formula	symmetry	case	theory	remark	result	expt.
V$_{2}$TiO$_{4}$	Fd$\bar{3}$m	gap: HSE06, wavelength: 589, thickness: 30	r2SCAN+U with independent particles and HSE06's gap, at 589 nm	-	refractive index at 589 nm, if that lies below the direct gap 2.99; birefringence at 589 nm, if that lies below the direct gap 0.122	-
chalcopyrite SnMgAs$_{2}$	-	temperature: 300	Boltzmann equation in PBEsol	-	mean lattice thermal conductivity at 300 K by the Boltzmann equation in PBEsol 8.83 W/(m K); lattice thermal conductivity in its worst direction at 300 K by the Boltzmann equation in PBEsol 8.60 W/(m K); ratio of the best direction's lattice thermal conductivity to the worst's at 300 K by the Boltzmann equation in PBEsol 1.08; mean width of the phonons, as a share of their frequency, at 300 K by the Boltzmann equation in PBEsol 1.05 %; share of the lattice thermal conductivity that is tunnelling between modes at 300 K by the Boltzmann equation in PBEsol 1.36 %	-
Ba2O	P4/nmm	-	r2SCAN	-	formation energy -1.81 eV per atom	-
Ti$_{8}$C$_{4}$N	R$\bar{3}$m	-	r2SCAN	-	product of λ and the phonons' mean square energy in r2SCAN, with any correction for spin-orbit coupling 622 meV²; logarithmic mean energy of the phonons that couple in r2SCAN, with any correction for spin-orbit coupling 39.7 meV; thermodynamic critical field at 0 K 0 mT	-
CuCo4InSe8	F-43m	-	r2SCAN	-	shear modulus 44 GPa; Young's modulus 113 GPa	-
ordered CuIn$_{0.5}$Al$_{0.5}$Se$_{1.5}$S$_{0.5}$	P1	-	r2SCAN	-	bulk modulus 69 GPa	-
NiBa$_{2}$O$_{4}$	I4/mmm	-	r2SCAN	-	shear modulus 48 GPa; Young's modulus 123 GPa	-
GaCu$_{3}$Te$_{4}$	Pmn2$_{1}$	-	Boltzmann equation in r2SCAN+rVV10	without scattering by electrons; metallic, and in good metals electrons carry most of the heat; the lattice part leaves out scattering by electrons, so may be too high	ratio of the best direction's lattice thermal conductivity to the worst's at 300 K by the Boltzmann equation in r2SCAN 1.42; lattice thermal conductivity in its worst direction at 300 K by the Boltzmann equation in r2SCAN 8.32 W/(m K); mean lattice thermal conductivity in r2SCAN with dispersion forces at 300 K 9.59 W/(m K)	-
AgIn5Te8	P-42m	-	HSE06	-	calculated least direct gap 1.13 eV; calculated band gap with spin-orbit coupling 0.92 eV; density 5.62 g/cm³; energy above competing phases -1 meV/atom	band gap = 1.11 eV (optical); AgIn5Te8 (alloy, I-42m): band gap = 0.99 eV (UV-vis absorption)
Cu$_{2}$BaO$_{2}$	I4$_{1}$/amd	-	TASK	-	calculated band gap 2.18 eV	-
Pb$_{2}$Zr$_{6}$O(101) surface	P4/mnc	-	r2SCAN	-	surface energy 1.18 J/m²	-
CuGeSiP$_{3}$	Cm	-	HSE06	-	net magnetic moment 0.00 μB per atom	-
MnMg$_{3}$Te$_{4}$	Pmm2	temperature: 300	Boltzmann equation in r2SCAN	without scattering by spins	mean lattice thermal conductivity in r2SCAN at 300 K 12.7 W/(m K); lattice thermal conductivity in its worst direction at 300 K by the Boltzmann equation in r2SCAN 12.26 W/(m K); ratio of the best direction's lattice thermal conductivity to the worst's at 300 K by the Boltzmann equation in r2SCAN 1.06	-
ZrSb	Cmcm	-	r2SCAN	the magnetic order is undecided	net magnetic moment 0.06 μB per atom	-
NaZn2InTe4	I-42m	-	Boltzmann equation in r2SCAN	-	share of the lattice thermal conductivity that is tunnelling between modes at 300 K by the Boltzmann equation in r2SCAN 3.70 %; ratio of the best direction's lattice thermal conductivity to the worst's at 300 K by the Boltzmann equation in r2SCAN 1.19; lattice thermal conductivity in its worst direction at 300 K by the Boltzmann equation in r2SCAN 1.86 W/(m K); mean width of the phonons, as a share of their frequency, at 300 K by the Boltzmann equation in r2SCAN 1.93 %; mean lattice thermal conductivity in r2SCAN at 300 K 2.09 W/(m K)	-
TaHf$_{4}$ScGe$_{4}$	P4/m	-	r2SCAN	-	volume 18.4 Å³ per atom	-